crystal	space group	system	functional	remark	result	observed
Nb3B4	Immm, No. 71	-	r²SCAN	-	elongation of the equilibrium shape 1.03; flatness of the equilibrium shape 1; share of the equilibrium shape on its main form of face 49 %; mean surface energy of the equilibrium shape 2.93 J/m²; formation energy of a 5 nm particle -0.591 eV per atom; sphericity of the equilibrium shape 0.93	-
ilmenite-type MnSnO3	-	-	r2SCAN+U+rVV10	-	largest atomic moment 4.20 μB; magnetisation 0.00 T; lead of parallel spins over the best other order -13 meV per magnetic atom	-
V2O5	C2/m	Sn on V's site	r2SCAN+rVV10, against HSE06's band edges	-	defect's donor level, below the conduction-band bottom 1.31 eV; defect's acceptor level, above the valence-band top 1.82 eV; defect's deepest level, from the nearer band edge 1.56 eV	-
C6N4S2Cl2	P21/c, No. 14	-	r2SCAN+rVV10	-	density 2.09 g/cm³; energy above competing phases 257 meV/atom; cohesive energy 5.13 eV/atom	-
CaB6	Pm-3m	-	GGA-PBEsol	-	bulk modulus 154 GPa	bulk modulus 170 GPa (powder, synchrotron XRD in a diamond anvil cell at room temperature)
(NH4)2Mg3(SO4)3(OH)2·2H2O	Cmc21, No. 36	-	HSE	-	theoretical band gap 7.2 eV	-
Zn3Mn2Ta4O16	P1, No. 1	-	r²SCAN	-	shear modulus 44 GPa; Young's modulus 119 GPa	-
Ca2LaGa4 (001) surface	Immm, No. 71	-	RPBE	on (001), N next to Ca, H to Ca and Ga	barrier to splitting gaseous NH3 in RPBE 0.51 eV; barrier to splitting adsorbed NH3 in RPBE 1.07 eV; transition-state energy for splitting NH3 in RPBE 0.508 eV	-
CaIn2Se4	Fddd, No. 70	-	r2SCAN+rVV10	-	magnetic moment 0.0 μB/atom	-
NiGeTeO6 (0001) surface	P-31c, No. 163	-	r²SCAN	-	ionization potential 6.8 eV	-
columbite-type ZrTi2O6	-	-	HSE	-	theoretical least direct gap 4.93 eV; theoretical band gap with spin-orbit coupling 4.89 eV; density 5.00 g/cm³; energy above competing phases 15 meV/atom	density 4.77 g/cm³ (srilankite)
Sr2Au3Cd5	Cmc21	-	r²SCAN	-	volume 24 Å³/atom	-
Sm3GaO6	Cmc21	(110) surface	r2SCAN+rVV10	4f levels left out	semilocal electron affinity 1.15 eV; semilocal ionisation energy 5.41 eV	-
Cs6K7	P63/mmc, No. 194	-	r2SCAN+rVV10	-	magnetic moment 0.0 μB/atom	-
RbAs	P212121	-	r²SCAN	-	density 3.81 g/cm³; energy above competing phases -18 meV/atom; cohesive energy 2.38 eV/atom	-
IrIn6 (101) surface	P4/mmm, No. 123	-	r²SCAN	-	surface energy 0.5 J/m2	-
rock-salt CaO	Fm-3m, No. 225	-	QSGW with the vertex	-	band gap by QSGW with the vertex 7.34 eV; least direct gap by QSGW with the vertex 7.71 eV	band gap 6.9 eV (rocksalt), smallest direct gap 7.08 eV (assigned to Γ though others put the least direct gap at X, at an unstated temperature)
Y7ScV8O32	I-4	(001) surface	r²SCAN	-	surface energy 0.8 J/m2	-
G-phase Ti6Ni7Al16 (110) surface	-	NM calculation	r²SCAN	-	surface energy 1.9 J/m2	-
Mg5CdS6	C2/m, No. 12	antimony on the cadmium site	the study of a defect in HSE06 (with r2SCAN's lattice and size correction)	-	defect's deepest level by HSE06, from the nearer band edge 0.46 eV	-
Ruddlesden-Popper SrNdCoO4	I4mm, No. 107	-	r²SCAN	-	volume 12 Å³/atom	-
HfZr2Bi3	Cmcm, No. 63	-	r²SCAN	-	formation energy -0.4 eV/atom	-
Fe3Ni3B2	P21	(10-3) surface	r²SCAN	-	work function 4.9 eV	-
double perovskite LiLa2ReO6	-	-	r2SCAN+rVV10	-	shear modulus 52 GPa; Young's modulus 136 GPa	-
Ni3Te2 (100) surface	P21/m, No. 11	NM calculation	r²SCAN	-	surface energy 0.3 J/m2	-
hexagonal diamond Si (10-12) surface	-	-	r²SCAN	-	surface energy 1.7 J/m2	Si (Fd-3m): surface energy 1.24 J/m² (single crystal, solid-vapour)
La2Pd4Al3	Cmce	-	r²SCAN	-	phonon-limited resistivity at 300 K along the best direction in r2SCAN 132.66 μΩ cm; ratio of the highest to the lowest resistivity by direction in r2SCAN 1.40; phonon-limited resistivity at 77 K by Ziman's formula in r2SCAN 30.90 μΩ cm; rise of the phonon-limited resistivity with temperature at 300 K in r2SCAN 0.350 % per K; Drude lifetime of the electrons at 300 K in r2SCAN 5.5 fs; plasma energy in r2SCAN 2.40 eV	-
tetragonal WSi2 (110) surface	I4/mmm, No. 139	-	RPBE	-	adsorption energy of O by RPBE -0.65 eV; adsorption energy of CO by RPBE -1.86 eV; adsorption energy of O less that of CO by RPBE 1.21 eV	-
Cu16B15AsSe32 (100) surface	I-4, No. 82	-	r²SCAN	perhaps lowered by a distortion	surface energy 0.6 J/m2	-
Sr2PdGa3	P-6m2	-	r²SCAN	-	shear modulus 24 GPa; Young's modulus 63 GPa	-
MgBe2S3	Cc, No. 9	gold on the magnesium site	r2SCAN, against HSE06's band edges	-	defect's donor level, below the conduction-band bottom 3.54 eV; defect's acceptor level, above the valence-band top 1.64 eV; defect's deepest level, from the nearer band edge 1.64 eV	-
Sb2Te2S	R-3m	-	r2SCAN+rVV10	-	exfoliation energy 19.7 meV/Å²	-